DFT results

Compound & Space group & Functional & Atomic volume [Å^3/atom] & measured \\
\hline
thallium copper thorium selenide (TlCuThSe$_3$) & Cmcm & r2SCAN+rVV10 & 26.9 & volume 26.79 Å³/atom (100 K, diffraction) \\